Computed values

Compound & Space group & System & Theory & Remark & Result & observed \\
\hline
tetragonal CoLa2O4 & I4/mmm, #139 & uniaxial strain ε = +1% along [100] & DFT-PBE & - & calculated band gap 0.0 eV & - \\
rock salt tin(II) selenide & - & - & DFT-PBE & - & longitudinal speed of sound in a polycrystal 3.862 km/s; transverse speed of sound in a polycrystal 2.238 km/s; elastic Debye temperature 244.2 K & SnSe (Pnma): transverse speed of sound 1250 m/s (ultrasonic pulse echo); SnSe (orthorhombic distorted rock salt, Pnma): Debye temperature 188 K (300 K); SnSe (α, Pnma): longitudinal speed of sound 2717 m/s \\
Ti3Ta2Nb2N7 (titanium tantalum niobium nitride) & R3m, #160 & 6 GPa & DFT-PBE & - & volume 10 Å³ per atom & - \\
CuTaS3 (copper tantalum sulfide) & Pnma, #62 & +2.4% (001) biaxial strain, out-of-plane dimension fixed & DFT-PBEsol & - & hole mass (harmonic mean over directions) 1.128 m_e; energy relative to the unstrained cell 8.752 meV/atom; mean in-plane stress, positive in tension 3.016 GPa & - \\
InAlN2 & Pmc21 & - & DFT-PBEsol & - & lowest optical phonon at the zone centre (negative if imaginary) 94.24 cm⁻¹ & - \\
ZrTaInC (zirconium tantalum indium carbide) & P-6m2, #187 & - & PET-OMat-S (machine-learned potential) & - & formation energy -0.6 eV per atom & - \\
beta′-MgAg & - & - & SevenNet-0 (machine-learned potential) & - & bulk modulus 59 GPa & bulk modulus 65.5 GPa (beta', single crystal, 300 K, from single-crystal elastic constants) \\
GeSi5N8 & I-4, #82 & - & DFT-PBEsol & - & calculated band gap 3.5 eV & - \\
SnGeSi & Cm, #8 & - & PET-OMat-S (machine-learned potential) & - & volume 26 Å³ per atom & - \\
GaP (gallium(III) phosphide) & R-3m, #166 & (11-20) in-plane biaxial strain of +1% & DFT-PBEsol & - & volume 20 Å³ per atom & unstrained GaP (F-43m): volume 20.24 Å³/atom (diffraction) \\
In2AlSb3 (indium aluminum antimonide) & P3m1, #156 & - & BLYP & - & volume 37 Å³ per atom & - \\
CuZnO2 (copper zinc oxide) & P3m1, #156 & - & DFT-r2SCAN & - & density of states within about 0.2 eV of the Fermi level 0.636 states/eV per atom; mean Fermi velocity 2.248 10⁵ m/s & - \\
MoSSe & P-3m1, #164 & -4.5% (0001) biaxial strain, out-of-plane dimension fixed & GFN1-xTB (tight binding) & doubtful: it relaxed to a cell whose proportions differ from the given one's by over 8%; without LO-TO splitting & highest zone-center phonon frequency 388 cm⁻¹ & MoSSe (Janus 2H-type monolayer, P3m1): highest zone-centre phonon 444 cm⁻¹ (monolayer, 10 K, Raman) \\
L12 NiPt3 & - & - & DFT-r2SCAN & not the ground state & density of states within about 0.2 eV of the Fermi level 1.337 states/eV per atom; spin polarisation near the Fermi level -46.14 %; largest spin moment on one atom 1.008 μB & - \\
BiIn2GaO6 (bismuth indium gallium oxide) & R3, #146 & - & DFT-PBEsol & - & formation energy -1.6 eV per atom & - \\
Cd2SSe & P3m1, #156 & - & DFT-PBEsol & - & volume 26 Å³ per atom & - \\
TiSi (titanium monosilicide) & Cmmm, #65 & (001) in-plane biaxial strain of +2.25% & RPBE & - & density of states within about 0.2 eV of the Fermi level 0.628 states/eV per atom; energy relative to the unstrained cell 8.544 meV/atom; mean in-plane stress, positive in tension 3.911 GPa & - \\
MgSiN2 (magnesium silicon nitride) & P3m1, #156 & - & DFT-PBEsol & - & bulk modulus 159 GPa & MgSiN2 (Pna21): bulk modulus 184 GPa (powder) \\
AgCrSe2 (silver chromium diselenide) & R3m, #160 & FM spin arrangement & DFT-PBEsol & - & volume 20 Å³ per atom & AgCrSe2 (R3m): volume 20.66 Å³/atom (4 K, diffraction) \\
Al8P3As5 & Cm, #8 & Cm chemical order, 50% hetero-pairs & DFT-PBE & - & calculated band gap 1.4 eV & - \\
TiGe3O8 & Immm & - & DFT-PBE & - & calculated smallest direct gap 1.631 eV & - \\
InGaN2 (indium gallium nitride) & P3m1, #156 & - & BLYP & - & volume 15 Å³ per atom & - \\
BaB2SnO6 & R-3 & on the lattice of BaB2TiO6 & GW (G0W0 from PBE) & - & calculated smallest direct gap 6.960 eV & - \\
ZnBe3O3Se & Pm, #6 & - & SevenNet-0 (machine-learned potential) & - & formation energy -1.8 eV per atom & - \\
Al2PAs & R3m, #160 & (0001) in-plane biaxial strain of +3% & GW (G0W0 from PBEsol) & - & calculated smallest direct gap 2.398 eV & - \\
Co (cobalt metal) & Fm-3m, #225 & - & EAM (force field) & - & bulk modulus 176 GPa & bulk modulus 182 GPa (300 K) \\
BaSrCrBiSe6 & F-43m & - & DFT-r2SCAN & - & net magnetic moment 0.3 μB per atom & - \\
LiInHf2O6 & R3 & +1% uniaxial strain along [0001] & DFT-PBEsol & - & lattice constant a 5.366 Å; lattice constant c 14.58 Å; density 7.872 g/cm³; mean distance to the nearest neighbour 2.042 Å; shortest distance from O to its first shell of neighbours 2.020 Å; longest distance from O to its first shell of neighbours 2.246 Å & - \\
B1 mercuric sulfide & - & same cell size and shape as CdS & DFT-PBEsol & - & calculated band gap 0.0 eV & unstrained HgS (cinnabar (alpha), P3121): band gap 2.1 eV (direct) \\
GaAlN2 (gallium aluminum nitride) & Pmn21, #31 & (100) in-plane biaxial strain of -1.5% & DFT-PBEsol & - & hole mass (harmonic mean over directions) 0.625 m_e; energy relative to the unstrained cell 6.130 meV/atom; mean in-plane stress, positive in tension -5.911 GPa & - \\
pyrite-type ruthenium oxide & - & - & DFT-PBEsol & - & volume 9 Å³ per atom & RuO2 (P42/mnm): volume 10.45 Å³/atom (diffraction) \\
alpha-elemental tin & - & +1.5% (001) biaxial strain, out-of-plane dimension fixed & PET-OMat-S (machine-learned potential) & - & energy relative to the unstrained cell 3.326 meV/atom; mean in-plane stress, positive in tension 0.939 GPa & - \\